First-principles data

HSE predicts that In3Al2PSb4 [R3m] (+3% biaxial strain in the (0001) plane, other dimensions held) has a calculated bandgap energy of 0.16 eV.
WC predicts that orthorhombic BiCuO4 [Cmmm] (-0.5% (001) biaxial strain) has a calculated bandgap energy of 0.00 eV.
r²SCAN predicts that delta′-niobium mononitride (uniaxial [0001] strain of +0.8%) has a calculated bandgap energy of 0.00 eV. In experiments on unstrained NbN (δ, cubic, Fm-3m), the band gap is 0 eV (a metal, no gap).
r²SCAN predicts that cubic tin(II) sulfide [Fm-3m] (same cell size and shape as ZnS) has a calculated bandgap energy of 0.00 eV. In the lab, unstrained SnS (Pnma) shows a band gap of 1.01 eV (powder, diffuse reflectance spectroscopy).
SCAN+rVV10 predicts that rhombohedral CaTlSeCl [R3m] has a calculated bandgap energy of 2.69 eV.
HSE gives hexagonal dinickel boride [P63/mmc] (same cell size and shape as Pt2B) a calculated bandgap energy of 0.00 eV. Measurements on unstrained Ni2B (I4/mcm) find a band gap of 0 eV (metallic, no gap).
LDA gives monoclinic Pb2Sn2HgS5 [Cm] a calculated bandgap energy of 0.50 eV.
HSE gives monoclinic BiTeSe [C2/m] a calculated bandgap energy of 0.66 eV.